Computed values

[MS-B86bl] CH6F6N3Bi (space group R-3m) (remark: doubtful: it includes the strain energy of another functional's geometry): E_f = -0.9 eV per atom
[revTPSS] Cd2 Te5 Zn3 (space group I-4m2): E_f = -0.4 eV per atom
[r2SCAN] Co1 H6 Na1 Pb1 (space group F-43m): E_f = -0.1 eV per atom
[PET-OMAD-S (machine-learned potential)] Mg8Ag6AlSn (space group I4/mmm) (remark: doubtful: it relaxed to a cell whose proportions differ from the given one's by over 8%): E_f = -0.2 eV per atom
[r²SCAN+rVV10] C6H8B2Te4 (space group P-1) (remark: doubtful: it includes the strain energy of another functional's geometry): E_f = 0.1 eV per atom
[vdW-DF-C09] Mo3 Ni1 Ru2 (space group P-6m2) (remark: doubtful: it includes the strain energy of another functional's geometry): E_f = 0.1 eV per atom
[MACE-MPA-0 (machine-learned potential)] Al6 Ni1 Ti1 (space group C2): E_f = -0.3 eV per atom
[PBEsol] Ge1 S4 Sc6 Sn1 (space group C2/m): E_f = -1.6 eV per atom
[LDA] B1 Ni4 (space group R-3m) (remark: doubtful: it includes the strain energy of another functional's geometry): E_f = 0.0 eV per atom
[PBEsol] Fe2Co2Ni (space group R3m): E_f = 0.1 eV per atom
[PBEsol] Sn2 Sr1 Te3 (space group P-3m1): E_f = -0.7 eV per atom
[LDA] Ag1 Al6 Cu1 Ir2 (space group P3m1) (remark: doubtful: it includes the strain energy of another functional's geometry): E_f = -0.5 eV per atom
[HSE06] Cl4 F2 K2 Se1 (space group I4/mmm): E_f = -1.5 eV per atom
[HSE06] Co1 O6 Sr2 V1 (space group Fm-3m): E_f = -2.5 eV per atom
[LDA] O8 Sr2 Ti3 (space group C2/m) (remark: doubtful: it includes the strain energy of another functional's geometry): E_f = -3.4 eV per atom
[HSE06+D3(BJ)] Nb1 Pt2 S1 Se5 (space group Cm) (remark: doubtful: it includes the strain energy of another functional's geometry): E_f = -0.6 eV per atom
[r2SCAN] Zr2Co4MgZn (space group Amm2) (remark: doubtful: it includes the strain energy of another functional's geometry): E_f = -0.1 eV per atom
[r2SCAN] BaSrCdLaTe4 (space group Imma), Imma order with 100% unlike pairs: E_f = -1.5 eV per atom
[LDA] Ca1 H1 P1 Zn1 (space group P63mc): E_f = -0.8 eV per atom
[r2SCAN] Ba1 In8 Rh4 Ru2 Sr1 (space group P2/m): E_f = -0.4 eV per atom
[PET-MAD-S 1.6 (machine-learned potential)] Ba2 N4 Ti1 Zr1 (space group P4mm): E_f = -1.6 eV per atom
[SevenNet-0 (machine-learned potential)] Cd6 Mg2 S7 Se1 (space group P3m1): E_f = -0.8 eV per atom
[PET-OMat-S (machine-learned potential)] Ca2 Li1 Pt2 (space group Immm): E_f = -0.8 eV per atom
[HSE06] L21 MnCo2Al (remark: doubtful): E_f = -0.3 eV per atom [measured: MnCo2Al (alloy, Pm-3m): formation enthalpy = -110.4 kJ/mol (298 K, high-temperature direct synthesis calorimetry)]
[r2SCAN] La4 Ni1 Pd1 Sn8 (space group Cm): E_f = -0.8 eV per atom
[PBEsol] Al4 Sc1 Y3 (space group Im-3m): E_f = -0.4 eV per atom
[r2SCAN] La3GeS2 (space group C2/c): E_f = -2.0 eV per atom
[rev-vdW-DF2] Pt2 Se6 Sn1 (space group C2/m): E_f = -0.4 eV per atom
[PBEsol] Ag3 S1 Se3 V1 (space group R3m): E_f = -0.3 eV per atom
[r2SCAN] Ag2 As2 Cs3 K1 (space group Pm): E_f = -0.5 eV per atom
[TM] Co5 Si6 (space group Immm) (remark: doubtful: it includes the strain energy of another functional's geometry): E_f = -0.6 eV per atom
[HSE06] ZrNi2Sb2 (space group I4/mmm) (remark: doubtful: it includes the strain energy of another functional's geometry): E_f = -0.3 eV per atom